Simulation summary

* Ce3Al (space group P63/mmc): r2SCAN+D3 volume per atom 25.6 Å³/atom [lab value: volume 29.27 Å³/atom (diffraction)]
* sulvanite copper niobium sulfide (space group No. 215): BLYP volume per atom 23.1 Å³/atom [lab value: volume 20.80 Å³/atom (294 K, diffraction)]
* B2 MgAg (space group No. 221): PBE+D3 lattice parameter a 3.269 Å [lab value: a = 3.305 Å (CsCl type (B2))]
* pyrite-type MnSe2 (space group Pa-3): r2SCAN0 site-resolved spin magnetic moment of Mn 4.55 μ_B [lab value: ordered moment 5 μB (pyrite, for Mn)]
* Ba2BiInSe5 (space group Cmc21), on the r2SCAN+rVV10 structure: DD-r2SCANH with spin-orbit coupling calculated smallest valence-to-conduction band separation at the same k-point 2.20 eV
* D024 ZrPd3 (space group No. 194): PET-OMATPES (a learned potential that was trained on r2SCAN), at its own relaxed structure and not DFT's E_form -0.85 eV per atom [lab value: formation enthalpy -338 kJ/mol]
* RuB2-type osmium diboride: B3LYP E_form -0.21 eV per atom
* 3R-zirconium dichloride: r2SCANh lattice parameter a 3.397 Å, cell parameter along the c axis 20.237 Å [lab value: a = 3.38 Å (3-layer polytype)]